Computed values

compound  space group  system  theory  result  experiment
SiGe  Iba2  (100) surface, 10.2 Å film, hydrogen-capped  PBE  electron affinity 4.05 eV  -
stishovite (SiO2)  P42/mnm  (100) surface, 4.2 Å film  MS2  calculated bandgap energy 5.02 eV  bulk SiO2 (P42/mnm): optical gap = 8.75 eV (single crystal, 290 K, optical absorption threshold)
Pt₅Ga₃  #65  -  PBEsol  density of states within about 0.4 eV of the Fermi energy 0.307 states/eV per atom  -
LuYO₃  #8  -  PBEsol  calculated bandgap energy 3.80 eV  -
cobalt  -  (0001) film, ~14 Å thick, outermost Co replaced by Rh  WC  density of states within about 0.2 eV of the Fermi energy 1.126 states/eV per atom; spin polarization ratio near the Fermi energy -29.69 %; maximum site-projected spin moment 1.794 Bohr magnetons  -
L11 PtCu  R-3m  (10-10) surface, 4.7 Å film  PBEsol  nearest-neighbor distance averaged over all atoms 2.524 Å; extent of the slab's atomic coordinates along the surface normal 3.626 Å; shortest interatomic distance d_min 2.475 Å  -
Al₃P₂As(112̄0) surface  #156  7.8 Å thick layer  PBE+D3  calculated bandgap energy 1.25 eV  -
rock-salt magnesium sulfide  #225  -  r²SCAN  CBM effective mass 0.35 m0  -
InAlO3  R32  -  HSE06@PBE  calculated bandgap energy 4.19 eV  -
InGaAsP(010) surface  #26  7.2 Å thick layer  PBE  calculated bandgap energy 1.08 eV  -
TaW3Ag  Cm  (010) surface, 6.8 Å film  PBEsol  WF 4.87 eV  -
Fe₇Co  #229  Au_Co defect, 1/4 substitution  MACE-MPA-0 (machine-learned potential)  ΔE_sub 1.13 eV  -
rutile TiO2  P42/mnm  (100) surface, 9.3 Å film  PBE  surface energy 0.60 J m-2  TiO2 (rutile, P42/mnm): mean surface energy = 2.2 J/m² (calorimetry)
RhCuAl₂(110) surface  #123  6.3 Å thick layer  PET-OMat-S (machine-learned potential)  surface energy 1.32 J m-2  -
Co₂PtNi₂(112̄0) surface  #160  7.7 Å thick layer  EAM (force field)  surface energy 2.30 J m-2  -
GaAl₂N₃  #8  Vac_N⁰ defect (site 2 of 6), simulation box of 36 atoms  PBEsol  total spin moment per cell 1 Bohr magnetons; maximum site-projected spin moment 0.051 Bohr magnetons  -
BiSbSeTe2  Pm  -  PET-OMAD-S+D3(BJ) (machine-learned potential)  formation energy -0.22 eV/atom  -
TiSn3S7Se  Cm  -  r²SCAN  length of lattice vector a 12.55 Å; b 7.455 Å; c-axis lattice parameter 7.241 Å  -
CdTeMoO₆  #113  Cu_Cd defect, 1/4 substitution  PBE+D3(BJ)  length of lattice vector a 5.274 Å; c-axis lattice parameter 8.989 Å; average distance from the dopant site to its 4 nearest neighbors 2.013 Å; relative variation of the volume per atom -1.853 %  -
ordered Hf₀.₅Ti₀.₅O₂(100) surface  #12  18.3 Å thick layer  B3LYP  calculated min. direct gap 4.078 eV  -
IrNiGeSi  #25  -  r²SCAN+rVV10  density of states within about 0.2 eV of the Fermi energy 0.281 states/eV per atom; average electron speed at the Fermi level 5.697 10⁵ m/s  -
Nb2As3P  C2/m  -  MACE-MPA-0 (machine-learned potential)  V/N 17.6 Å³ per atom  -
CsRbGe₂Cl₆  #6  -  PET-OMat-S (machine-learned potential)  shear modulus (VRH average) 2.52 GPa; modulus of elasticity (Hill average) 6.66 GPa; highest Gamma-point phonon wavenumber of the calculated cell 307.9 cm^-1; enthalpy of mixing ΔH_mix from the P21/m end members RbGeCl₃ and CsGeCl₃ 1.617 meV atom⁻¹; Poisson's ratio (Hill) 0.323; polycrystalline longitudinal elastic wave velocity vl 1.905 km/s  -
zinc silicon nitride(112̄0) surface  #166  7.1 Å thick layer  PBEsol  calculated min. direct gap 0.241 eV  -